Tl₂Ba₂CaCu₂O₈ in I4/mmm by PBE+D3 → net magnetic moment μ 0.00 μ_B/atom
tephroite (Mn₂SiO₄) by DFT-PBE → spin moment at the Mn site 4.14 μ_B; vs lab value: ordered moment = 4.33 μB (tephroite, single crystal, for Mn, 20 K, M2 site, antiferromagnetic component, in applied magnetic field, polarized neutron diffraction)
NiO in Fm-3m by revPBE+D3 (remark: D3 may have made this false) → atomic volume 9.1 Å^3/atom; vs lab value: volume = 9.12 Å³/atom (diffraction)
ThSi2-type BaGe2 in I41/amd by DFT-r2SCAN → atomic volume 28.4 Å^3/atom; vs lab value: volume = 27.93 Å³/atom (diffraction)